Computed values

Q: What does GGA-PBEsol give for chalcopyrite-type CuPN2 ((110) plane strained biaxially by -0.8%)?
A: The volume per atom is 9.4 Å^3/atom.

Q: What does r²SCAN give for MgHf2O5 [Cmcm]?
A: The volume per atom is 13.2 Å^3/atom.

Task: estimate the revTPSS result for MgTi2Sn [P4/mmm].
Answer: volume per atom 18.3 Å^3/atom

Task: estimate the GGA-PBEsol result for MgHgGe2As3P [P1].
Answer: volume per atom 24.0 Å^3/atom

Task: estimate the HSE06+D3(BJ) result for Hg3Sb2Cl2 [P-1].
Answer: volume per atom 31.4 Å^3/atom

Task: estimate the HSE result for MgCd2Zn3Te6 [Cm].
Answer: volume per atom 31.9 Å^3/atom

Q: What does MACE-MPA-0 (machine-learned potential) give for Sr2AuO2I [R-3m]?
A: The volume per atom is 25.6 Å^3/atom.

Q: What does r²SCAN give for gadolinium fluorosulfide [P4/nmm]?
A: The volume per atom is 16.8 Å^3/atom.
When it is measured, the volume is 16.75 Å³/atom (diffraction).

Task: estimate the r²SCAN result for KNa2LaI6 [R3].
Answer: volume per atom 43.6 Å^3/atom

Task: estimate the r2SCAN+D3(BJ) result for SiP [R3m] (+3% uniaxial strain along [1-100]).
Answer: volume per atom 20.6 Å^3/atom
In the lab, unstrained SiP (Cmc21) shows a volume of 20.64 Å³/atom (293 K, diffraction).

Q: What does WC give for Zr2GaC [R-3m]?
A: The volume per atom is 16.5 Å^3/atom.

Task: estimate the optPBE-vdW result for Hf3S2Se3Te [Cm].
Answer: volume per atom 26.3 Å^3/atom

Task: estimate the SCAN+rVV10 result for ZrSi2C3 [Imm2].
Answer: volume per atom 12.1 Å^3/atom

Task: estimate the GGA-PBEsol result for Ti2ZrNi [P4/mmm].
Answer: volume per atom 16.1 Å^3/atom

Q: What does MACE-MPA-0 (machine-learned potential) give for Pt10PbGe [P-1]?
A: The volume per atom is 16.4 Å^3/atom.

Q: What does DFT-LDA give for Ca2Cu2AsSb [P-6m2]?
A: The volume per atom is 20.4 Å^3/atom.

Q: What does optB88-vdW give for CaLa2Ir [R3m]?
A: The volume per atom is 35.3 Å^3/atom.

Task: estimate the PET-MAD-S 1.6+D3(BJ) (machine-learned potential) result for Na4RaP2 [R-3m] (under uniaxial strain of -2% in the [1-100] direction).
Answer: volume per atom 25.3 Å^3/atom

Q: What does vdW-DF3-opt1 give for Ba3GaO [Pm-3m]?
A: The volume per atom is 30.7 Å^3/atom.

Q: What does HSE06+D3 give for TiP2O6F2 [P-3m1]?
A: The volume per atom is 12.9 Å^3/atom.

Q: What does HSE give for Ca2PbWO6 [C2/m]?
A: The volume per atom is 14.3 Å^3/atom.

Q: What does DFT-LDA give for Cu2CdSiSeSTe2 [P1]?
A: The volume per atom is 23.2 Å^3/atom.

Q: What does LAK give for AgTaCl6 [R-3] (at a pressure of 1 GPa)?
A: The volume per atom is 24.4 Å^3/atom.

Task: estimate the HSE result for Ca4Cd4SiGe3 [I4mm].
Answer: volume per atom 23.9 Å^3/atom